DFT results

PET-OMat-S (machine-learned potential) gives Sn₂GePb₅ (space group P3m1) (uniaxial [0001] strain of -1.5%) an energy relative to the unstrained cell of 1.290 meV/atom and a uniaxial stress, positive in tension of -0.705 GPa.
PBEsol+D3 predicts that BaFCl (space group P4/nmm) has a volume of 22.3 Å³ per atom. Experimentally, it has a volume of 23.25 Å³/atom (diffraction).
Tersoff (force field) gives wurtzite SiGe (space group P63mc) (+2% uniaxial strain along [1-100], other dimensions held) an energy relative to the unstrained cell of 4.339 meV/atom and a uniaxial stress, positive in tension of 3.241 GPa.
PBE predicts that In₃P₂Sb (space group P3m1) (remark: without LO-TO splitting) has a highest zone-center phonon frequency of 296 cm⁻¹. In the lab, In3P2Sb (alloy, F-43m) shows a highest zone-centre phonon of 295 cm⁻¹ (film, room-temperature Raman scattering).